Calculated properties

Crystal & Functional & Near-Fermi-level density of states (DOS, window half-width ≈ 0.4 eV) [states/eV per atom] & G_Hill [GPa] & Hill-averaged Young's modulus [GPa] & Elastic stiffness constant C11 [GPa] & Elastic stiffness constant C12 [GPa] & Elastic stiffness constant C44 [GPa] & expt. \\
\hline
fcc Pt & GGA-PBEsol & 1.494 & 66.06 & 184.2 & 360.3 & 254.8 & 76.83 & shear modulus = 63.7 GPa (single crystal, 300 K, inelastic X-ray scattering), Young's modulus = 170 GPa (polycrystal, wire), C11 = 347 GPa (fcc), C12 = 250.7 GPa (fcc, 298 K), C44 = 76.5 GPa (single crystal, 300 K) \\